When Ni$_2$Cu$_3$Al$_3$ (space group #99) is calculated with PBE, the density of states within about 0.2 eV of the Fermi energy is 0.396 states/eV per atom.
We ran HSE06 on ordered Zr$_{0.5}$Ti$_{0.5}$O$_2$ (space group #119) and found that its computed E$_g$^dir is 3.903 eV. Experimentally, Zr0.5Ti0.5O2 (alloy, Pbcn) has a band gap of 3.65 eV (diffuse reflectance at room temperature).